{"compound": "orthorhombic TiSi2O6", "space_group": "C222", "method": "GGA-PBEsol", "harmonic mean of the directional hole effective masses [m_0]": 2.117}
{"compound": "rhombohedral CdZn3S3Se", "space_group": "R3m", "method": "GGA-PBE", "calculated energy gap [eV]": 1.55}
{"compound": "hexagonal W6AlSiC4", "space_group": "P-6m2", "system": "fixed Ti6AlSiC4 cell", "method": "GGA-PBE", "calculated energy gap [eV]": 0.00}
{"compound": "cristobalite-like BPO4", "system": "-0.5% [110] uniaxial strain", "method": "r²SCAN", "electron effective mass [m_0]": 0.56}
{"compound": "tetragonal InAl2PAs2", "space_group": "I-4m2", "system": "under 2 GPa", "method": "r²SCAN", "cell volume per atom [Å^3/atom]": 23.1}
{"compound": "hexagonal NbMoN2", "space_group": "P-6m2", "method": "PW91", "N(E) within ~0.2 eV of EF [states/eV per atom]": 0.456, "Fermi velocity averaged over the Fermi surface [10⁵ m/s]": 4.783}
{"compound": "rhombohedral C3Si3N8", "space_group": "R3", "method": "GGA-PBE", "cell volume per atom [Å^3/atom]": 9.1}
{"compound": "hexagonal Sc2Cd2CP2", "space_group": "P-6m2", "method": "PET-OMAD-S (machine-learned potential)", "cell volume per atom [Å^3/atom]": 18.7}
{"compound": "IrPt3Ge4", "space_group": "Pm", "system": "on the lattice of IrPt3Si4", "method": "GGA-PBEsol", "average nearest-neighbour interatomic distance [Å]": 2.434, "average distance from the Ge site to its 8 nearest neighbors [Å]": 2.595}
{"compound": "rhombohedral BaTiO3", "space_group": "R3m", "method": "PET-MAD-S 1.6 (machine-learned potential)", "cell volume per atom [Å^3/atom]": 13.0, "observed": "volume 12.83 Å³/atom (diffraction)"}
{"compound": "orthorhombic HfZrTi2O8", "space_group": "Pmmm", "system": "biaxially strained by +1% in the (001) plane", "method": "GGA-PBE", "remark": "doubtful", "electron effective mass [m_0]": 1.03}
{"compound": "tetragonal Zr2CN", "space_group": "P4/mmm", "system": "fixed Nb2CN cell", "method": "revPBE", "N(E) within ~0.2 eV of EF [states/eV per atom]": 0.227}
{"compound": "L10 PdPt", "space_group": "P4/mmm", "method": "GGA-PBEsol", "N(E) within ~0.2 eV of EF [states/eV per atom]": 1.812, "Fermi velocity averaged over the Fermi surface [10⁵ m/s]": 3.426, "G_VRH [GPa]": 70.85, "E_VRH [GPa]": 194.2, "single-crystal elastic constant C11 [GPa]": 370.7, "single-crystal elastic constant C12 [GPa]": 166.4}
{"compound": "rock-salt AlAs", "space_group": "Fm-3m", "method": "GFN1-xTB (tight binding)", "G_VRH [GPa]": 34.93, "E_VRH [GPa]": 92.84, "single-crystal elastic constant C11 [GPa]": 201.6, "single-crystal elastic constant C12 [GPa]": 34.82, "single-crystal elastic constant C44 [GPa]": 17.72, "observed": "AlAs (F-43m): shear modulus 44 GPa, Young's modulus 116 GPa"}
{"compound": "Th2P2SeS", "space_group": "P21/m", "system": "at 4 GPa", "method": "LAK", "calculated energy gap [eV]": 0.00}
{"compound": "hexagonal TaVN2", "space_group": "P-6m2", "system": "P-6m2 chemical order, 33% hetero-pairs", "method": "r²SCAN", "formation enthalpy [eV per atom]": -1.08}
{"compound": "monoclinic HfTi4N5", "space_group": "C2/m", "method": "GGA-PBEsol", "cell parameter a [Å]": 10.01, "b-axis length [Å]": 3.026, "cell length c [Å]": 7.400, "calculated density [g/cc]": 7.477, "average nearest-neighbour interatomic distance [Å]": 2.085, "cell angle beta (conventional cell) [degrees]": 119.4}
{"compound": "rhombohedral Al2PSb", "space_group": "R3m", "system": "-3% [0001] uniaxial strain", "method": "GLLB-SC", "remark": "doubtful", "electron effective mass [m_0]": 0.20}
{"compound": "monoclinic GeSn2N4", "space_group": "Pm", "method": "GGA-PBEsol", "electron effective mass [m_0]": 0.14}
{"compound": "trigonal MgZn3O4", "space_group": "P3m1", "system": "biaxially strained by -1% in the (0001) plane", "method": "rigid-ion Morse (force field)", "elastic strain energy [meV/atom]": 1.330, "average of the two in-plane principal stresses (tension taken as positive) [GPa]": -1.846}
{"compound": "Zn2AsBr", "space_group": "P3m1", "method": "DFT-LDA", "N(E) within ~0.4 eV of EF [states/eV per atom]": 0.251}
{"compound": "cubic LiRhAl2", "space_group": "Fm-3m", "system": "fixed LiRhGa2 cell", "method": "PET-OMAD-S (machine-learned potential)", "K0 [GPa]": 115}
{"compound": "tetragonal Ag2HgI4", "space_group": "I-4", "system": "under biaxial strain of +2.4% in the (001) plane, other dimensions fixed", "method": "GGA-PBEsol", "remark": "doubtful", "one-third of the trace of the high-frequency dielectric tensor": 5.786, "isotropically averaged refractive index n(λ → ∞)": 2.405}
{"compound": "orthorhombic GeSi3O8", "space_group": "Immm", "system": "biaxially strained by +1.5% in the (010) plane", "method": "PET-OMat-S (machine-learned potential)", "elastic strain energy [meV/atom]": 8.062, "average of the two in-plane principal stresses (tension taken as positive) [GPa]": 9.758}
{"compound": "monoclinic RuCo2NiSi8", "space_group": "C2/m", "method": "r²SCAN", "minimum first-shell distance around Co [Å]": 2.274, "maximum first-shell bond length around cobalt [Å]": 2.334}
{"compound": "monoclinic Co4GeSi3", "space_group": "P2_1", "system": "under 7.5 GPa", "method": "GGA-PBE", "N(E) within ~0.4 eV of EF [states/eV per atom]": 0.365}
{"compound": "monoclinic SiO2", "space_group": "Cc", "system": "+3% [010] uniaxial strain", "method": "mBJ", "calculated minimum direct band gap [eV]": 8.791, "observed": "unstrained SiO2 (P42/mnm): optical gap 8.75 eV (single crystal, 290 K, optical absorption threshold)"}
{"compound": "rhombohedral MgB2HfO6", "space_group": "R-3", "method": "GGA-PBE", "harmonic mean of the directional hole effective masses [m_0]": 2.031}
{"compound": "cubic W3Co20B6", "space_group": "Fm-3m", "method": "GGA-PBE", "total magnetic moment per atom [μB/atom]": 0.42}
{"compound": "rhombohedral Mn3Cr3O8", "space_group": "R-3m", "method": "MACE-MPA-0 (machine-learned potential)", "remark": "not the ground state", "cell volume per atom [Å^3/atom]": 11.5}
{"compound": "orthorhombic Zn5SSe3Te", "space_group": "Imm2", "method": "DFT-LDA", "electron effective mass [m_0]": 0.10}
{"compound": "rhombohedral In4Ga3Sb7", "space_group": "R3m", "system": "R3m chemical order, 43% hetero-pairs", "method": "GGA-PBEsol", "cell volume per atom [Å^3/atom]": 32.0}